compound, space group, case, functional, remark, result, observed
CoPtSi4, P4/mmm, -, DFT-LDA, without LO-TO splitting, highest zone-center phonon 424 cm-1, -
V2Ir3Al, P4/mmm, -, DFT (PBEsol), without LO-TO splitting, highest zone-center phonon 365 cm-1, -
Ba2SrNBi, P4/mmm, -, PET-MAD-S 1.6+D3(BJ) (machine-learned potential), -, lowest optical phonon at the zone centre (negative if imaginary) 37.80 cm⁻¹, -
Ta3Ga, P4/mmm, -, GAM, -, formation energy -0.2 eV/atom, -
ZnSb2Te, R3m, -, PET-OMAD-S+D3(BJ) (machine-learned potential), -, volume 29 Å³/atom, -
Pb2SnS2Se, P3m1, -, PET-OMat-S (machine-learned potential), -, lowest optical phonon at the zone centre (negative if imaginary) 24.69 cm⁻¹, -
LuZr3N4, Cmmm, -, r2SCAN meta-GGA, -, formation energy -2.0 eV/atom, -
SiGe4C, P3m1, +1.5% uniaxial strain along [1-100], r2SCAN+SOC, -, "density of states within about 0.2 eV of the Fermi level 0.071 states/eV per atom; energy relative to the unstrained cell 1.783 meV/atom; uniaxial stress, positive in tension 2.077 GPa", -
rhombohedral molybdenum disulfide, -, -, BEEF-vdW, without LO-TO splitting, highest zone-center phonon 453 cm-1, "MoS2 (P63/mmc): highest zone-centre phonon 470 cm⁻¹ (300 K, infrared reflectivity)"
NaErSe2, R-3m, -, HSE06 hybrid DFT, -, magnetic moment 0.8 μB/atom, -
Y3Sc3CuSi2, P-62m, -, DFT-LDA, "doubtful: the average over energy may be far from the value at the Fermi level itself, and can even change the other way", density of states within about 0.2 eV of the Fermi level 1.543 states/eV per atom, -
ordered BaSn0.5Ge0.5, Amm2, -, MACE-MPA-0 (machine-learned potential), -, volume 37 Å³/atom, -
gold(III) bromide, P-1, -, PBEsol+D3(BJ), -, volume 28 Å³/atom, AuBr3 (P21/c): volume 30.66 Å³/atom (diffraction)
LaInCN2O2, P3m1, -, r2SCAN+rVV10, -, volume 14 Å³/atom, -
SrAu2GaSn, Imm2, -, HSE06 hybrid DFT, -, lowest optical phonon at the zone centre (negative if imaginary) 41.88 cm⁻¹, -
TiV2Ga3, Cmmm, -1.2% uniaxial strain parallel to [010], r2SCAN meta-GGA, -, lattice constant a 3.818 Å; lattice constant b 11.16 Å; lattice constant c 4.003 Å; density 6.986 g/cm³; mean distance to the nearest neighbour 2.636 Å; shortest distance from Ga to its first shell of neighbours 2.644 Å, -